Computed values

Within PET-OMat-S (machine-learned potential), Bi on the Se site in SnZrS$_2$Se$_2$ (P2/m, #10) (sublattice concentration 1/8) (remark: doubtful: it includes the strain energy of another functional's geometry) is found to have a substitution energy of 1.32 eV.
Te on the Br site (site 4 of 12) in Nb$_2$LiNaBr$_{12}$ (Pc, #7) (sublattice concentration 1/24) was studied in LDA (remark: doubtful: it includes the strain energy of another functional's geometry), where its substitution energy equals 2.48 eV.
Within HSE06@PBE, the InAgTe$_2$(1 1 0) surface (I-42d, #122) (film 6.7 angstroms in thickness) is found to have an electron affinity of 4.33 eV.
A 2D slab of Ti$_2$N$_2$ClBr (Pmm2, #25) (2L) was studied in LDA (remark: doubtful), where its ionization energy equals 5.79 eV.
In$_2$HgSe$_4$ (C2, #5) was studied in r2SCAN, where its calculated band gap equals 1.04 eV. When In2HgSe4 (I-4) is measured, the band gap is 1.58 eV (experimental column of Table 2).
Rh on the Cr site in GaCr$_2$AuO$_4$ (C2/m, #12) (-1% biaxial strain in the (001) plane (indexed on the ordered cell), 25% Rh doping) was studied in optB88-vdW (remark: not the ground state), where its density of states within about 0.4 eV of the Fermi level equals 0.182 states/eV per atom, its spin polarisation near the Fermi level equals 21.78 %, its net spin moment of the cell equals 8.67 μB and its largest spin moment on one atom equals 2.626 μB.
The (001) surface of GeSiO4 (P21/c) (7.1 Å film) was studied in PBE, where its mean distance to the nearest neighbour equals 1.706 Å, its distance between the film's outermost nuclei equals 6.578 Å and its shortest distance between two atoms equals 1.629 Å.
A neutral Sb vacancy defect (site 1 of 4) in a sheet of Bi$_2$Sb$_4$Te$_9$ (30-atom supercell, referenced to the pure elements) was studied in PBEsol (remark: doubtful), where its defect formation energy equals 2.17 eV.
the Sn$_4$Pt(1 1 0) surface (Ccce, #68) (film 11.2 angstroms in thickness) was studied in r2SCAN+rVV10, where its density of states within about 0.2 eV of the Fermi level equals 0.379 states/eV per atom.
Within LDA, the AlGaNAs(11-20) surface (P3m1, #156) (film 7.2 angstroms in thickness) is found to have an electron affinity of 4.82 eV.
A neutral Ga vacancy defect (site 1 of 5) in AlGa$_7$As$_8$ (Cm, #8) (cell size N$_{atoms}$ = 32) was studied in PBE, where its calculated widest gap near the Fermi level equals 0.236 eV and its calculated gap between filled and empty levels equals 0.000 eV.
Ga2Al2NAs2P (Pm) was studied in GFN1-xTB (tight binding), where its volume equals 19.9 Å³/atom.
Ta substituting for Mo (next to 2 Mo, 2 S, 3 Se and 1 Te) in a sheet of Mo2Se2TeS (1 in 12) was studied in r2SCAN+rVV10, where its substitution energy equals -0.57 eV.
Within revPBE, the MnCo$_2$Ti(1 1 0) surface (Fm-3m, #225) (film 6.0 angstroms in thickness) (remark: doubtful) is found to have a density of states within about 0.2 eV of the Fermi level of 0.856 states/eV per atom, a spin polarisation near the Fermi level of 2.75 % and a largest spin moment on one atom of 3.475 μB.
TaNb5CN2 (Cm) was studied in PET-OMat-S (machine-learned potential), where its bulk modulus equals 238 GPa.
Ni$_9$PtFe$_2$ (P-3m1, #164) was studied in PBE, where its bulk modulus equals 198 GPa.
Within HSEsol, In on the Ge site in a sheet of GeSe$_2$ (sublattice concentration 1/12) is found to have a net spin moment of the cell of 1 μB and a largest spin moment on one atom of 0.034 μB.
Within r2SCAN, the (0001) surface of hcp La (P63/mmc) (8.9 Å film) is found to have a mean distance to the nearest neighbour of 3.712 Å, a distance between the film's outermost nuclei of 5.968 Å and a shortest distance between two atoms of 3.712 Å.
Within LDA, a 2D slab of orthorhombic SnSe (Pnma, #62) (3L) is found to have a calculated smallest direct gap of 0.882 eV. Measurements on bulk SnSe (orthorhombic, Pnma) find a smallest direct gap of 1.2 eV (300 K).
Al$_3$InC$_3$ (P-6m2, #187) was studied in r2SCAN, where its energy of formation equals 0.18 eV/atom.
Within PBEsol, In2BAlN4 (I-4) is found to have a lattice constant a of 4.562 Å and a lattice constant c of 8.535 Å.
Within PBEsol, the α-Ga(0 1 0) surface (film 7.6 angstroms in thickness) is found to have a mean distance to the nearest neighbour of 2.628 Å, a distance between the film's outermost nuclei of 5.561 Å and a shortest distance between two atoms of 2.562 Å.
NbTa$_2$C$_3$ (P-3m1, #164) was studied in SevenNet-0 (machine-learned potential), where its volume equals 11.3 Å³/atom.
Si$_6$Ge$_5$C (P1, #1) was studied in PBEsol, where its density equals 3.723 g/cm³, its mean distance to the nearest neighbour equals 2.190 Å, its lattice constant a equals 5.647 Å, its lattice constant b equals 7.528 Å, its lattice constant c equals 12.65 Å and its mean distance from Ge to its 4 nearest neighbours equals 2.418 Å.
A neutral Ge vacancy defect in GeSi$_3$O$_8$ (P2/m, #10) (cell size N$_{atoms}$ = 48) was studied in HSE06 (remark: doubtful: the step to a band edge, which was taken from another method's bands, may not hold here), where its calculated widest gap near the Fermi level equals 4.547 eV and its calculated gap between filled and empty levels equals 0.000 eV.
Within PBEsol+D3(BJ), a 2D slab of GaIn$_2$S$_4$ (P3m1, #156) (1L) (remark: doubtful) is found to have a work function of 4.17 eV.
Within HSE06@PBE, a 2D slab of Ga$_4$Te$_2$SeS (Cm, #8) (3L) is found to have a calculated smallest direct gap of 1.492 eV.
Within PBE, the (11-20) surface of TiSiC2 (P3m1) (8.1 Å film) is found to have an electron affinity of 3.31 eV.
Within r2SCAN, the (010) surface of MoP2 (Cmc21) (5.6 Å film) is found to have a density of states within about 0.2 eV of the Fermi level of 0.493 states/eV per atom.
Sb on the S site (site 1 of 5) in ZnS (Cm, #8) (sublattice concentration 1/15) was studied in LDA (remark: doubtful: the moment doesn't fit the electron count, so bands are partly filled on this k-mesh), where its net spin moment of the cell equals 0.656 μB and its largest spin moment on one atom equals 0.286 μB.
A neutral F vacancy defect in CaFCl (P6$_3$/mmc, #194) (24-atom supercell, referenced to the pure elements) was studied in SevenNet-l3i5 (machine-learned potential), where its defect formation energy equals 5.69 eV.
A neutral S vacancy defect in LiSbS$_3$ (R3c, #161) (cell size N$_{atoms}$ = 30) was studied in PBEsol, where its mean outward shift of the defect site's first shell of neighbours equals 0.108 Å and its largest shift of a host atom equals 0.482 Å.